Calculated properties

We ran GFN1-xTB (tight binding) on rhombohedral Ge5Si9 in No. 160 (+1.5% uniaxial deformation along [0001], cell otherwise fixed) and found that its m_e* is 0.34 m0.

Experiment gives unstrained PdSe2 (Pbca) a volume of 21.20 Å³/atom (diffraction). We ran DFT-r2SCAN on PdSe2 in Pa-3 (-0.75% biaxial strain in the (110) plane) and found that its volume is 20.1 Å³/atom.

When monoclinic Sn2Si4C5Ge in No. 6 is calculated with DFT (LDA) (remark: doubtful: it includes the strain energy of another functional's geometry), the ΔE_f is 0.21 eV atom⁻¹.

When rhombohedral Al2CS in No. 160 (-1% [11-20] uniaxial strain) is calculated with DFT (LDA) (remark: without LO-TO splitting), the ω_max(Γ) is 751 cm-1.

When monoclinic Na6LiAuS4 in No. 12 is calculated with DFT-PBE, the m_e* is 0.40 m0.

We ran PBEsol0 on tetragonal ordered SrZr0.5Ti0.5O3 in No. 123 and found that its calculated E_g (direct) is 4.406 eV.

We ran DFT-PBEsol on AlIn3Sb2Bi2 in Fmm2 (-2% uniaxial strain along [010]) and found that its D(E) averaged from about 0.2 eV below to about 0.2 eV above E_F is 0.293 states/eV per atom.

When trigonal HfTi2W3N6 in No. 156 is calculated with SCAN, the calculated E_g is 0.00 eV.